DFT results

Task: estimate the HSE06 result for orthorhombic GeMgN2.
Answer: band gap by HSE06 4.09 eV
Experimentally, GeMgN2 (Pna21) has a band gap of 4.28 eV (film, optical transmittance).

Task: estimate the HSE06 result for Bi2CaCeO6 in P2/m, monoclinic.
Answer: band gap by HSE06 2.71 eV